DFT results

crystal & symmetry & system & theory & remark & result & experiment \\
\hline
Ta$_{2}$S$_{5}$(010) & Pmmn & 21.9 Å film & PBEsol & - & calculated energy band gap 0.00 eV & - \\
tausonite (strontium titanate) & - & - & LDA & - & volume 11.5 Å³/atom & volume = 11.85 Å³/atom (diffraction) \\
SiHfO4 & P4/nbm & - & PBEsol & - & calculated energy band gap 4.00 eV & SiHfO4 (amorphous): band gap = 6.0 eV \\
TlGaSSe & P3m1 & sheet, 1 layer & SevenNet-0+D3(BJ) (machine-learned potential) & - & cleaving energy 0.41 J/m² & - \\
Ni$_{3}$PdSiGe$_{3}$ & Pm & - & optB86b-vdW & doubtful: it includes the strain energy of another functional's geometry & formation energy per atom -0.37 eV per atom & - \\
alpha-cristobalite SiO2 & P41212 & (001) surface, 5.3 Å film & r²SCAN & - & calculated direct band gap 4.013 eV & bulk SiO2 (P42/mnm): optical gap = 8.75 eV (single crystal, 290 K, optical absorption threshold) \\
monoclinic indium monoselenide & - & 2D sheet, 4 layers & r²SCAN+D3(BJ) & - & mean distance to the closest neighbouring atom 2.670 angstrom; thickness between the outermost atoms 17.19 angstrom; average interlayer spacing 4.656 angstrom & - \\
Pb$_{5}$S$_{4}$Se & R-3m & - & PET-MAD-S 1.6 (machine-learned potential) & - & lowest optical-branch frequency at the BZ center (negative for an imaginary mode) 29.83 cm^-1 & - \\
Si$_{2}$CGe(110) & Pmn2$_{1}$ & 12.7 Å film & PBE & - & E$_{vac}$ − E$_{CBM}$ 4.41 eV & - \\
ferric oxide(0001) & R-3c & 4.4 Å film & PBEsol & doubtful & magnetic moment per atom 0.27 μ_B/atom & - \\
Ta$_{2}$Nb$_{3}$N$_{5}$ & P-6m2 & Hf$_{\mathrm{Ta}}$, 1 in 8 & r²SCAN & doubtful & substitutional energy -0.14 eV & - \\
orthorhombic lithium magnesium nitride(001) & - & 12.5 Å film & PBE & - & E$_{vac}$ − E$_{CBM}$ 2.37 eV & - \\
wurtzite aluminum nitride & P6$_{3}$mc & - & HSE06@PBE & - & calculated largest gap near E$_{F}$ 5.392 eV; calculated E$_{LUMO}$ − E$_{HOMO}$ 5.392 eV & band gap = 6.2 eV (2H, direct) \\
zinc-blende BP & F-43m & (110) surface, 19.2 Å film & PBE+D3(BJ) & - & E$_{vac}$ − E$_{CBM}$ 5.11 eV & - \\
Ti$_{2}$NbN$_{3}$ & Immm & - & r²SCAN & - & mean density of states in a window of roughly ±0.2 eV centred on E$_{F}$ 0.394 states/eV per atom & - \\
titanium monosilicide & - & slab cut parallel to the (010) plane, about 8 Å thick & PW91 & - & mean density of states in a window of roughly ±0.2 eV centred on E$_{F}$ 0.847 states/eV per atom & - \\